DFT results

crystal & space group & case & functional & remark & result & measured \\
\hline
zinc-blende boron arsenide & - & +1.6% biaxial strain parallel to (111), zero out-of-plane strain & MS2 & - & direction-averaged hole mass m$_h$ (harmonic mean) 0.256 mₑ; strain energy per atom 8.026 meV atom⁻¹; mean biaxial stress (tension positive) 5.996 GPa & - \\
cubic KTO & - & - & PBE & doubtful & direction-averaged hole mass m$_h$ (harmonic mean) 1.450 mₑ & - \\
calcite-type scandium borate & - & - & PBEsol & - & direction-averaged hole mass m$_h$ (harmonic mean) 1.614 mₑ; G$_{Hill}$ 80.65 GPa; aggregate Young's modulus Y (VRH) 209.3 GPa; elastic tensor component C$_{11}$ 339.2 GPa; elastic tensor component C$_{12}$ 136.9 GPa & - \\
MgZn$_2$Se$_3$ & #119 & - & PBEsol & - & direction-averaged hole mass m$_h$ (harmonic mean) 0.301 mₑ; G$_{Hill}$ 22.62 GPa; aggregate Young's modulus Y (VRH) 60.12 GPa; elastic tensor component C$_{11}$ 96.67 GPa; elastic tensor component C$_{12}$ 29.05 GPa & - \\
LaScO$_3$ (lanthanum scandate) & #187 & - & MS2 & - & direction-averaged hole mass m$_h$ (harmonic mean) 1.544 mₑ & - \\
LiMgAs & #216 & - & PBEsol+D3 & - & direction-averaged hole mass m$_h$ (harmonic mean) 0.281 mₑ & - \\
Al3P2As & P3m1 & - & r2SCAN & - & direction-averaged hole mass m$_h$ (harmonic mean) 0.336 mₑ & - \\
In$_3$BP$_4$ & #215 & - & LDA & doubtful & direction-averaged hole mass m$_h$ (harmonic mean) 0.465 mₑ & - \\
InAl3P2As2 & P-4m2 & - & PBE & - & direction-averaged hole mass m$_h$ (harmonic mean) 0.261 mₑ & - \\
chalcopyrite LiGaTe2 & I-42d & - & PBEsol & - & direction-averaged hole mass m$_h$ (harmonic mean) 0.332 mₑ; G$_{Hill}$ 12.40 GPa; aggregate Young's modulus Y (VRH) 32.64 GPa; elastic tensor component C$_{11}$ 40.74 GPa; elastic tensor component C$_{12}$ 20.12 GPa; elastic tensor component C$_{13}$ 25.91 GPa & - \\
B4 magnesium selenide & - & +2% biaxial strain parallel to (0001) & PBEsol & - & direction-averaged hole mass m$_h$ (harmonic mean) 0.453 mₑ; strain energy per atom 4.479 meV atom⁻¹; mean biaxial stress (tension positive) 1.362 GPa & - \\
GeC (germanium carbide) & #166 & +1.2% uniaxial deformation along [0001] & RPBE & - & direction-averaged hole mass m$_h$ (harmonic mean) 0.277 mₑ; strain energy per atom 2.005 meV atom⁻¹; uniaxial tensile stress (negative in compression) 4.254 GPa & - \\
CaZn$_2$P$_2$ & #164 & - & LDA & - & direction-averaged hole mass m$_h$ (harmonic mean) 0.210 mₑ & - \\
LaOCl (lanthanum oxychloride) & #129 & under an applied pressure of 3 GPa & PBEsol & doubtful & direction-averaged hole mass m$_h$ (harmonic mean) 1.435 mₑ & - \\
MgO (magnesia) & - & under an applied pressure of 4.5 GPa & PBEsol & - & direction-averaged hole mass m$_h$ (harmonic mean) 0.850 mₑ; G$_{Hill}$ 135.2 GPa; aggregate Young's modulus Y (VRH) 322.8 GPa; elastic tensor component C$_{11}$ 332.2 GPa; elastic tensor component C$_{12}$ 97.54 GPa & MgO (Fm-3m) at ambient pressure: shear modulus = 128 GPa, Young's modulus = 310 GPa (ceramic, typical value), C12 = 95.4 GPa (single crystal, 298 K, adiabatic); MgO (cubic, Fm-3m) at ambient pressure: C11 = 293 GPa (single crystal, 298 K) \\
B$_2$AlN$_3$ & #119 & - & optB86b-vdW & - & direction-averaged hole mass m$_h$ (harmonic mean) 0.803 mₑ & - \\
Li3Sb & Fm-3m & +1.6% uniaxial strain along [110] & PBEsol & - & direction-averaged hole mass m$_h$ (harmonic mean) 0.272 mₑ; G$_{Hill}$ 27.00 GPa; aggregate Young's modulus Y (VRH) 63.52 GPa; strain energy per atom 0.802 meV atom⁻¹; uniaxial tensile stress (negative in compression) 0.975 GPa & - \\
Na3As-type sodium antimonide & - & +1% biaxial strain parallel to (0001) & LDA & - & direction-averaged hole mass m$_h$ (harmonic mean) 0.189 mₑ; strain energy per atom 1.025 meV atom⁻¹; mean biaxial stress (tension positive) 0.638 GPa & - \\
Ga$_2$AlP$_2$As & #8 & - & vdW-DF & - & direction-averaged hole mass m$_h$ (harmonic mean) 0.204 mₑ & - \\
rock-salt strontium sulphide & #225 & - & PBE+SOC & - & direction-averaged hole mass m$_h$ (harmonic mean) 0.541 mₑ & - \\
Mg$_2$TiO$_4$ (magnesium orthotitanate) & #227 & lattice parameters set to Mg$_2$SiO$_4$ values & mBJ & - & direction-averaged hole mass m$_h$ (harmonic mean) 2.250 mₑ & - \\
beta-strontium cyanamide & - & +0.8% biaxial strain parallel to (0001) & LDA & - & direction-averaged hole mass m$_h$ (harmonic mean) 0.781 mₑ; strain energy per atom 0.630 meV atom⁻¹; mean biaxial stress (tension positive) 0.763 GPa & - \\
BaMg$_2$Sb$_2$ & #164 & under an applied pressure of 4.5 GPa & LDA (VWN) & - & direction-averaged hole mass m$_h$ (harmonic mean) 0.230 mₑ & - \\
InP (indium(III) phosphide) & - & +1.2% uniaxial deformation along [110] & PBE & - & direction-averaged hole mass m$_h$ (harmonic mean) 0.087 mₑ; strain energy per atom 0.954 meV atom⁻¹; uniaxial tensile stress (negative in compression) 0.982 GPa & unstrained InP (F-43m): hole mass = 0.56 m_e (300 K) \\
CdPbS$_2$ & #115 & lattice parameters set to CdHgS$_2$ values & PBEsol & - & direction-averaged hole mass m$_h$ (harmonic mean) 0.625 mₑ & - \\
fluorite-type SrCl2 & Fm-3m & - & PBEsol & - & direction-averaged hole mass m$_h$ (harmonic mean) 1.010 mₑ; G$_{Hill}$ 14.96 GPa; aggregate Young's modulus Y (VRH) 39.70 GPa; elastic tensor component C$_{11}$ 72.79 GPa; elastic tensor component C$_{12}$ 20.84 GPa & shear modulus = 16.1 GPa (fluorite), C11 = 70.2 GPa, C12 = 16.4 GPa (195 K, ultrasonic pulse echo) \\
wurtzite beryllium telluride & #186 & - & PBE+D3(BJ) & - & direction-averaged hole mass m$_h$ (harmonic mean) 0.342 mₑ & - \\
YScGaN$_3$ & #156 & -2.25% biaxial strain parallel to (0001), zero out-of-plane strain & LDA & - & direction-averaged hole mass m$_h$ (harmonic mean) 0.601 mₑ & - \\
AlAs (aluminum arsenide) & - & -3.6% uniaxial deformation along [110] & PBEsol & - & direction-averaged hole mass m$_h$ (harmonic mean) 0.237 mₑ; strain energy per atom 10.38 meV atom⁻¹; uniaxial tensile stress (negative in compression) -4.072 GPa & - \\
Li$_8$Se$_3$O & #221 & - & PBEsol & doubtful & direction-averaged hole mass m$_h$ (harmonic mean) 0.848 mₑ; Poisson's ratio (Voigt–Reuss–Hill average) 0.405 & - \\
GaAl2P2N & Cm & - & PBEsol+D3 & - & direction-averaged hole mass m$_h$ (harmonic mean) 0.468 mₑ & - \\
zinc-blende cadmium selenide & - & -0.8% uniaxial deformation along [001] & PW91 & - & direction-averaged hole mass m$_h$ (harmonic mean) 0.138 mₑ; strain energy per atom 0.182 meV atom⁻¹; uniaxial tensile stress (negative in compression) -0.189 GPa & unstrained CdSe (P63mc): hole mass = 0.6 m_e (density-of-states) \\